{"formula": "rock-salt ScSb", "sg": "Fm-3m", "xc": "PBEsol", "ΔH_f [eV per atom]": -0.99, "experimental value": "formation enthalpy = -1.161 eV/atom (298 K, direct synthesis calorimetry)"}
{"formula": "Bi2O2S", "sg": "Pnnm", "case": "(010) surface", "xc": "r2SCAN+rVV10", "γ_surf [J/m^2]": 0.66}